Calculated properties

Calculations on Ba₂BiTaO₆ (space group R3̄, rhombohedral) with r2SCAN+rVV10 yield a theoretical band gap of 2.9 eV. In experiments on Ba2BiTaO6 (R-3), the band gap is 3.2 eV (film, 40 nm, optical absorption).